Computed values

Br4CsCu2Li (I222, orthorhombic), uniaxially strained by +1% along [100]
functional: r2SCAN
remark: without LO-TO splitting
top optical phonon: 305 cm⁻¹

Ag2GeS3SeZn (Cm, monoclinic)
functional: r2SCAN
computed band gap: 0.8 eV

CdGe2P4Zn (I-4, tetragonal)
functional: r2SCAN
energy of formation: -0.2 eV per atom

CuGaTi4 (I422, tetragonal)
functional: r2SCAN
volume: 16 Å³ per atom

In5NP4 (R3m, rhombohedral), uniaxially strained by -1.5% along [0001]
functional: r2SCAN
remark: without LO-TO splitting
top optical phonon: 514 cm⁻¹

ScSbS3 (R3c)
functional: HSE06
computed band gap: 2.3 eV

K2NiF4-type C2S, +4.5% shear, axes [001] and [100]
functional: MACE-MPA-0 (machine-learned potential)
remark: without LO-TO splitting
top optical phonon: 689 cm⁻¹

3C-silicon carbide, +2.25% shear, axes [110] and [001]
functional: PBEsol
computed smallest direct gap: 4.285 eV
experiment: unstrained SiC (cubic, F-43m): smallest direct gap = 6.0 eV (300 K)

C3GaNb2Ti (R3m, rhombohedral)
functional: r2SCAN
energy of formation: -0.2 eV per atom

LaPdSi (I41md), +0.75% uniaxial strain along [110]
functional: r2SCAN
density of states within about 0.2 eV of the Fermi level: 0.574 states/eV per atom
energy relative to the unstrained cell: 0.315 meV/atom
uniaxial stress, positive in tension: 0.637 GPa

SrIn2O4 (Cmcm)
functional: r2SCAN
mean electronic relative permittivity: 4.299
long-wavelength refractive index (mean over directions): 2.073

cubic BaFeO3 (Pm-3m, cubic), +2.4% (111) biaxial strain, out-of-plane dimension fixed
functional: r2SCAN+SOC
density of states within about 0.2 eV of the Fermi level: 0.175 states/eV per atom
largest spin moment on one atom: 3.506 μB
largest orbital moment on one atom, in size: 0.015 μB

gallium(II) sulfide (GaS) (R-3m, rhombohedral)
functional: LDA
computed band gap: 1.4 eV
experiment: GaS (3-layer polytype, R-3m): band gap = 2.55 eV (film, room-temperature photoluminescence)

AlAsIn3Sb3 (Cm, monoclinic)
functional: PBEsol
energy of formation: -0.1 eV per atom

CoGaIrZn (F-43m, cubic)
functional: PBEsol
elastic constant C44: 113.4 GPa
Poisson's ratio (Hill average): 0.326
longitudinal speed of sound in a polycrystal: 5.104 km/s
transverse speed of sound in a polycrystal: 2.594 km/s
elastic Debye temperature: 372.2 K

Ir (R-3m)
functional: vdW-DF-C09
remark: doubtful: it includes the strain energy of another functional's geometry
energy relative to the fcc structure: 51.17 meV/atom

InK2LuO4 (P2/m, monoclinic)
functional: WC
computed smallest direct gap: 2.362 eV

AlIn2Sc (P4/mmm, tetragonal), lattice parameters set to YIn2Al values
functional: r2SCAN
density of states within about 0.2 eV of the Fermi level: 0.477 states/eV per atom
Drude plasma energy (mean over directions): 5.968 eV
Drude plasma energy (in the basal plane): 6.115 eV
Drude plasma energy (along c): 5.662 eV
resistivity times mean free path, ρλ (mean over directions): 11.59 10⁻¹⁶ Ω m²
resistivity times mean free path, ρλ (in the basal plane): 10.93 10⁻¹⁶ Ω m²

CuSr2Zn (R3m, rhombohedral)
functional: HSE06
lowest optical phonon at the zone centre (negative if imaginary): 64.69 cm⁻¹

Rb4S5Se (Cm, monoclinic)
functional: PBEsol
energy of formation: -0.8 eV per atom

strontium orthoplumbate (Sr2PbO4) (I4/mmm, tetragonal), lattice parameters set to Sr2GeO4 values
functional: HSE06
mean distance to the nearest neighbour: 2.064 Å
mean distance from the Pb site to its 6 nearest neighbours: 1.984 Å

ClH2I3Y2 (P3m1, trigonal)
functional: PET-OMat-S+D3(BJ) (machine-learned potential)
bulk modulus: 31 GPa

Ga2O6SbSc (Pcc2, orthorhombic)
functional: r2SCAN
remark: doubtful
mean electron mass: 1.41 electron masses

AsCu3S4 (I-42m, tetragonal), uniaxially strained by +2% along [100]
functional: HSE03
remark: doubtful
computed smallest direct gap: 0.986 eV
experiment: unstrained AsCu3S4 (I-42m): band gap = 1.2 eV